Simulation summary

Q: What does SevenNet-l3i5 (machine-learned potential) give for Nb3Co3GeSi2 [P-6]?
A: The arithmetic mean of the Voigt and Reuss shear moduli is 72.05 GPa, the Hill-averaged Young's modulus is 193.8 GPa, the C11 is 276.0 GPa, the C12 is 147.2 GPa, the C13 is 187.6 GPa and the C33 is 290.4 GPa.

Task: estimate the r²SCAN result for Fe3Co4PtPd4 [Pmm2] (on the lattice of Fe3Co4PtNi4).
Answer: near-Fermi-level density of states (DOS, window half-width ≈ 0.4 eV) 0.517 states/eV per atom, spin polarization ratio near the Fermi energy -52.47 % and largest local spin magnetic moment μ_spin 3.050 μB

Task: estimate the AM05 result for NaMgSb [P4/nmm].
Answer: V/N 27.4 Å3/atom
Measurements on NaMgSb (P4/nmm) find a volume of 27.57 Å³/atom (diffraction).

Task: estimate the PBE result for BaSrHfTiO6 [Cm] (-2% uniaxial strain along [001]).
Answer: conduction-band effective mass 0.67 m_0